Computed values

formula, space group, system, measured, theory, remark, result
Ga8Te2Se5S, P3m1, -, -, PET-MAD-S 1.6+D3(BJ) (machine-learned potential), -, elastic constant C44 9.68 GPa
NiRu3Si8, Pm-3m, -, -, PET-OMat-S (machine-learned potential), -, shear modulus (Hill average) 50.90 GPa; Young's modulus (Hill average) 138.1 GPa; elastic constant C11 205.7 GPa; elastic constant C12 137.1 GPa; elastic constant C44 66.32 GPa; Poisson's ratio (Hill average) 0.356
Co2FeAl, Fm-3m, -, -, revPBE, -, volume 11.9 Å³/atom
indium monotelluride (InTe), R3m, -, "InTe (tetragonal TlSe-type, I4/mcm): band gap 0.4 eV (77 K, scanning tunnelling spectroscopy)", HSE06@PBE, -, calculated smallest direct gap 0.717 eV
LiBeBi, P4/nmm, -, -, PBE+D3(BJ), -, calculated band gap 0.36 eV
ZrGa2-type TiAl2, -, [001] axis strained uniaxially by +1.5%, -, PET-OMat-S (machine-learned potential), without LO-TO splitting, top optical phonon 341 cm-1
SnSi2CGe2, I-4m2, -, -, RPBE, -, volume 20.4 Å³/atom
NbV2MoS6, R3, +0.5% biaxial strain in the (0001) plane, -, BLYP, doubtful: it relaxed to a cell whose proportions differ from the given one's by over 8%, "density of states within about 0.2 eV of the Fermi level 0.663 states/eV per atom; spin polarisation near the Fermi level 37.87 %; largest spin moment on one atom 1.908 μB; energy relative to the unstrained cell -0.052 meV/atom; mean in-plane stress, positive in tension 0.296 GPa"
RuCoPt2Si8, P4mm, -, -, GGA-PBE, -, calculated band gap 0.00 eV
SnHfSiO6, P2, -1% biaxial strain in the (001) plane, -, GGA-PBE, -, calculated band gap 3.42 eV
Si2SnGeO8, Cmm2, -, -, GGA-PBEsol, -, energy of formation -2.22 eV/atom
monoclinic silver carbonate, -, applied [100]–[010] shear of +2.4%, "unstrained Ag2CO3 (monoclinic, P21/m): band gap 2.5 eV", HSE06@PBE, -, calculated band gap 1.80 eV
PbSnBr6, R3, -, -, PET-OMat-S+D3(BJ) (machine-learned potential), -, bulk modulus 12 GPa
In6PAs5, P3m1, "(0001) biaxial strain, ε = -1.2%", -, r²SCAN+D3(BJ)-ATM, -, volume 27.2 Å³/atom
TiVO4, P-421m, "under biaxial strain of +3% in the (100) plane, other dimensions fixed", -, GGA-PBEsol, -, net moment 0.17 μB/atom
WTi3O8, C2/m, -, -, GGA-PBE, -, volume 11.0 Å³/atom